{"formula": "hafnium niobium carbide (HfNbC2)", "sg": "R-3m, rhombohedral", "case": "biaxial ε_∥ = +1%, (11-20) plane", "xc": "DFT (PBEsol)", "volume [Å³/atom]": 11.7}
{"formula": "intermetallic MgTiGa2", "sg": "P4/mmm, tetragonal", "xc": "PET-OMAD-S (machine-learned potential)", "volume [Å³/atom]": 15.9}
{"formula": "NaGe2H3O5", "sg": "P1, triclinic", "xc": "DFT (PBEsol)", "volume [Å³/atom]": 13.5}
{"formula": "L21 HfPd2Sn", "case": "biaxial ε_∥ = +1.6%, (001) plane", "xc": "DFT (PBEsol)", "volume [Å³/atom]": 17.3}
{"formula": "NiAg3", "sg": "I4/mmm", "xc": "MACE-MPA-0 (machine-learned potential)", "volume [Å³/atom]": 16.2}
{"formula": "Ti2Ni2InSb", "sg": "I-42d", "xc": "r2SCAN+rVV10", "volume [Å³/atom]": 17.0}
{"formula": "ruthenium germanide (RuGe2)", "sg": "C2/m, monoclinic", "case": "at p = 10 GPa", "xc": "PET-OMAD-S (machine-learned potential)", "volume [Å³/atom]": 14.4}
{"formula": "Na2GeN2", "sg": "I4/mmm, tetragonal", "case": "biaxial ε_∥ = +0.75%, (100) plane", "xc": "CHGNet 0.3.0 (machine-learned potential)", "volume [Å³/atom]": 15.7}
{"formula": "CaPN", "sg": "P21/m, monoclinic", "xc": "DFT (PBEsol)", "volume [Å³/atom]": 16.3}
{"formula": "Rb2LiIrO6", "sg": "Fm-3m", "xc": "HSE06 hybrid DFT", "volume [Å³/atom]": 14.1}
{"formula": "infinite-layer LaNiO2", "case": "biaxial ε_∥ = -3%, (100) plane", "xc": "HSE06 hybrid DFT", "remark": "doubtful", "volume [Å³/atom]": 12.6}
{"formula": "intermetallic NbWMo2", "sg": "Imm2, orthorhombic", "xc": "HSE12s", "volume [Å³/atom]": 16.0}
{"formula": "Nb3Cu", "sg": "Pm-3n", "xc": "DFT-LDA", "volume [Å³/atom]": 15.8}
{"formula": "molybdic anhydride", "sg": "P63, hexagonal", "case": "biaxial ε_∥ = +2.4%, (10-10) plane", "xc": "r2SCAN+SOC", "volume [Å³/atom]": 12.7, "measured": "unstrained MoO3 (Pnma): volume 12.68 Å³/atom (diffraction)"}
{"formula": "sodium lithium oxide (NaLi3O2)", "sg": "Pn-3m, cubic", "xc": "DFT-LDA", "volume [Å³/atom]": 9.5}
{"formula": "Y4SeO3F4", "sg": "I4mm, tetragonal", "xc": "DFT (PBEsol)", "volume [Å³/atom]": 13.2}
{"formula": "CsZnAs", "sg": "P-6m2", "xc": "PBEsol+D3(BJ)", "volume [Å³/atom]": 28.4}
{"formula": "Mg5CdTeS2Se3", "sg": "Pmm2", "xc": "DFT-LDA", "volume [Å³/atom]": 20.5}
{"formula": "Cd5S3SeTe", "sg": "R3m, rhombohedral", "xc": "DFT (PBEsol)", "volume [Å³/atom]": 27.1}
{"formula": "intermetallic VZn7", "sg": "Fm-3m, cubic", "xc": "PET-OMat-S (machine-learned potential)", "volume [Å³/atom]": 14.6}
{"formula": "Cu2ScAlO4", "sg": "R-3m", "case": "2 + 2 superlattice", "xc": "DFT (PBEsol)", "volume [Å³/atom]": 11.3}
{"formula": "intermetallic Sr2Ir", "sg": "Fm-3m, cubic", "xc": "PET-OMat-S (machine-learned potential)", "volume [Å³/atom]": 32.0}
{"formula": "strontium aluminum carbide (SrAl2C2)", "sg": "P-3m1, trigonal", "xc": "r2SCAN meta-GGA", "volume [Å³/atom]": 14.1}
{"formula": "CuAgZnGeS4", "sg": "I-4", "xc": "DFT (PBEsol)", "volume [Å³/atom]": 19.5}
{"formula": "sodium lithium molybdenum fluoride (NaLi2MoF6)", "sg": "R-3, rhombohedral", "case": "+1.5% uniaxial deformation along [0001]", "xc": "DFT (PBEsol)", "volume [Å³/atom]": 12.1}
{"formula": "potassium yttrium selenide (KYSe2)", "sg": "C2/m, monoclinic", "xc": "DFT (PBEsol)", "remark": "doubtful: it relaxed to a cell whose proportions differ from the given one's by over 8%", "volume [Å³/atom]": 28.5}
{"formula": "magnesium cadmium mercury telluride (MgCdHgTe3)", "sg": "P-4m2, tetragonal", "xc": "PET-OMAD-S (machine-learned potential)", "volume [Å³/atom]": 34.1}
{"formula": "Cs2LiSbCl6", "sg": "Fm-3m, cubic", "xc": "DFT-LDA", "volume [Å³/atom]": 26.3}
{"formula": "lutetium cobalt silicide (LuCoSi)", "sg": "P4/nmm, tetragonal", "xc": "HSE06 hybrid DFT", "volume [Å³/atom]": 16.4}
{"formula": "scandium indium tungsten nitride (ScInW2N6)", "sg": "Pm, monoclinic", "case": "biaxial ε_∥ = -1%, (100) plane", "xc": "HSE06 hybrid DFT", "volume [Å³/atom]": 14.0}
{"formula": "ZrSc2Pt3Pd3In3", "sg": "Imm2, orthorhombic", "case": "biaxial ε_∥ = +1%, (100) plane", "xc": "r2SCAN meta-GGA", "volume [Å³/atom]": 17.8}
{"formula": "Na3Sr3AsSb2", "sg": "P-62m", "xc": "r2SCAN meta-GGA", "volume [Å³/atom]": 30.4}